DFT results

crystal	space group	case	expt.	method	computed energy band gap [eV]
LiLaS₂	Cmmm, no. 65	-	-	hybrid DFT (HSE06)	1.72
Li₂CeAs₂	P3̄m1, no. 164	-	-	hybrid DFT (HSE06)	1.22
Na₂CrO₄ (sodium chromate(VI))	Cmcm, no. 63	-	-	r2SCAN+rVV10	3.10
MgFe2As2	P2/c	-	-	DFT (r2SCAN)	0.00
RbSb2O3Br	Fmm2	-	-	hybrid DFT (HSE06)	3.97
Fe2VO4F2	P21	-	-	r2SCAN+U	1.02
TlSbSe₂	P4/mmm, no. 123	-	TlSbSe2 (monoclinic, P21): band gap 0.82 eV (single crystal)	hybrid DFT (HSE06)	0.00
K3AsS4	I-43m	-	-	DD-RSH-CAM with spin-orbit coupling	4.66
CoPS	Pca21	-	CoPS (pyrite-type derivative, tetragonal): band gap 0.4 eV (298 K)	DD-r2SCANH	1.79
Hf₂Co₇	Fmmm, no. 69	-	-	DFT (r2SCAN)	0.00
GdSI	Pmmn, no. 59	-	-	DFT (PBE)	1.78
RaMg₂FeH₈	P3̄m1, no. 164	-	-	hybrid DFT (HSE06)	3.42
Ca₃RhO₆	R3̄c, no. 167	-	-	DFT (r2SCAN)	0.84
Ta₂O₃Cl₃	P4/mmm, no. 123	-	-	hybrid DFT (HSE06)	1.79
CuGaGeS₄	I4̄, no. 82	-	-	r2SCANh	2.80
LiCrVO₄	Imma, no. 74	-	-	DFT (r2SCAN)	0.41
Hf2N2S	P63/mmc	-	-	hybrid DFT (HSE06)	1.77
Cs₂Pb₂O₃	I2₁3, no. 199	-	-	hybrid DFT (HSE06)	2.46
RuGa₂	Fddd, no. 70	-	band gap 0.42 eV	hybrid DFT (HSE06)	0.59
RbAuS₃	C2/c, no. 15	-	-	hybrid DFT (HSE06)	2.77
Pd₃Pb₂Te₂	R3̄m, no. 166	-	-	DFT (r2SCAN)	0.00
Be2BPN4	I-4	-	-	DFT (r2SCAN)	4.39
L10 CrPt	P4/mmm, no. 123	-	-	DFT (r2SCAN)	0.00
RbBF₄ (rubidium fluoroborate)	F4̄3m, no. 216	-	-	hybrid DFT (HSE06)	9.40
S₂F₂ (disulfur difluoride)	C2, no. 5	-	-	r2SCAN+D4	3.79
K2HgSnTe4	I-42m	-	-	hybrid DFT (HSE06)	1.27
Co2O2(SO4)·3H2O	I41	no spin	-	r2SCAN+rVV10	1.85
Rb₂HgNiCl₆	R3̄m, no. 166	-	-	r2SCAN+rVV10	1.57
BaSnWO₆	P312, no. 149	-	-	PBE0	4.71
CaFeOS	P6₃mc, no. 186	-	band gap 1.43 eV (polar hexagonal layered, CaZnOS type, powder, diffuse reflectance UV-visible spectroscopy)	DFT (r2SCAN)	0.67
GdFeO3-type BiRhO₃	-	-	band gap 1.3 eV (powder, diffuse reflectance)	hybrid DFT (HSE06)	1.71
pyrargyrite (silver orthothioantimonite)	-	-	band gap 1.77 eV (single crystal, thermal gap from intrinsic conductivity, conductivity vs temperature)	HSE06+D3	1.42